Simulation summary

Task: estimate the r²SCAN+rVV10 result for Sn2ZnO3 [P21/m].
Answer: hole mass (harmonic mean over directions) 0.760 m_e

Q: What does rev-vdW-DF2 give for Ta4SeS11 [Pm] (-1% biaxial strain in the (010) plane)?
A: The energy relative to the unstrained cell is 1.680 meV/atom and the mean in-plane stress, positive in tension is -1.390 GPa.

Q: What does GGA-PBEsol give for USb2 [P4/nmm]?
A: The lattice constant a is 4.250 Å, the lattice constant c is 8.506 Å, the density is 10.41 g/cm³ and the mean distance to the nearest neighbour is 3.048 Å.
When it is measured, a = 4.283, c = 8.758 Å and the density is 10.04 g/cm³ (tetragonal).

Task: estimate the GGA-PBEsol result for C<sub>5</sub>Si<sub>2</sub>Ti<sub>2</sub>V [P3m1] (biaxial ε<sub>∥</sub> = -1.5%, (11-20) plane).
Answer: density of states within about 0.2 eV of the Fermi level 0.520 states/eV per atom, largest spin moment on one atom 0.000 μB, energy relative to the unstrained cell 5.156 meV/atom and mean in-plane stress, positive in tension -4.806 GPa

Task: estimate the LDA result for ZrIr2SiGe [I4mm].
Answer: density of states within about 0.4 eV of the Fermi level 0.374 states/eV per atom

Task: estimate the SOGGA result for N<sub>2</sub>NiOPb<sub>3</sub> [P4/mmm].
Answer: density of states within about 0.2 eV of the Fermi level 0.609 states/eV per atom, spin polarisation near the Fermi level -8.74 % and largest spin moment on one atom 0.142 μB

Task: estimate the r²SCAN+rVV10 result for ZrNbSe3Te [Pm] (-3% biaxial strain in the (001) plane).
Answer: volume 23.7 Å³/atom

Q: What does HSEsol give for FeS [P6<sub>3</sub>/mmc] (remark: doubtful: a missing or small moment may come from starting with too little spin, or none)?
A: The volume is 12.6 Å³/atom.
In the lab, FeS (P-62c) shows a volume of 15.08 Å³/atom (294 K, diffraction).